We ran r2SCAN+D4 on HfNAt in Pmmn and found that its mean atomic volume is 25.2 Å^3/atom.
When HfSi$_2$ in Fddd is calculated with r2SCAN meta-GGA, the mean atomic volume is 16.0 Å^3/atom. In the lab, HfSi2 (Cmcm) shows a volume of 16.23 Å³/atom (diffraction).
We ran r2SCAN+rVV10 on BaNiTeO$_6$ in P312 and found that its mean atomic volume is 14.2 Å^3/atom.
When ThPt$_6$B$_2$ in P6/mmm is calculated with r2SCAN meta-GGA, the mean atomic volume is 16.8 Å^3/atom.
We ran r2SCAN meta-GGA on GdHSe in P-6m2 and found that its mean atomic volume is 17.2 Å^3/atom.
When Ca$_2$MgH$_2$O$_2$ in I4/mmm is calculated with r2SCAN+rVV10, the mean atomic volume is 12.9 Å^3/atom.
We ran r2SCAN meta-GGA on scheelite-type HfGeO$_4$ and found that its mean atomic volume is 10.3 Å^3/atom. Experiment gives it a volume of 10.34 Å³/atom (diffraction).
We ran rev-vdW-DF2 on TlBaOBr in C2/m and found that its mean atomic volume is 31.3 Å^3/atom.
When maldonite (Au$_2$Bi) is calculated with GGA-PBE, the mean atomic volume is 22.0 Å^3/atom. As measured, Au2Bi (Fd-3m) has a volume of 20.87 Å³/atom (diffraction).
When pyrochlore Y$_2$Pt$_2$O$_7$ is calculated with r2SCAN meta-GGA, the mean atomic volume is 12.0 Å^3/atom.
When NaW$_4$P$_5$ in P6$_3$/mmc is calculated with GGA-PBE, the mean atomic volume is 15.9 Å^3/atom.
We ran r2SCAN meta-GGA on Y$_2$Ni$_6$In in I4$_1$/amd and found that its mean atomic volume is 14.6 Å^3/atom.
When Hf$_4$MoC$_3$N$_2$ in R$\bar{3}$m is calculated with r2SCAN meta-GGA, the mean atomic volume is 11.7 Å^3/atom.
When SrMgPt in Pnma is calculated with r2SCAN meta-GGA, the mean atomic volume is 23.9 Å^3/atom.
We ran r2SCAN meta-GGA on LaGdAl$_2$O$_6$ in R32 and found that its mean atomic volume is 10.6 Å^3/atom.
When CrCo3 in Pm-3m (no spin) is calculated with GGA-PBE, the mean atomic volume is 10.5 Å^3/atom.